First-principles data

PBEsol predicts that antiperovskite Ca3SnO (sheared by +1.2% between the [001] and [110] axes) has a calculated band gap of 0.00 eV.
GFN1-xTB (tight binding) predicts that InGaPAs (space group P-4m2) ((001)-plane biaxial strain: +1.5%, cell clamped out of plane) has a lowest optical phonon at the zone centre (negative if imaginary) of 38.09 cm⁻¹.
PBE predicts that CrF2 (space group P21/c) (+2.25% [100] uniaxial strain) has a mean electron effective mass of 2.58 m_e.
Measurements on unstrained Mg2Pb (Fm-3m) find a volume of 26.38 Å³/atom (293 K, diffraction). PET-OMat-S (machine-learned potential) predicts that antifluorite Mg2Pb (-3% [001] uniaxial strain) has a volume of 27.1 Å³/atom.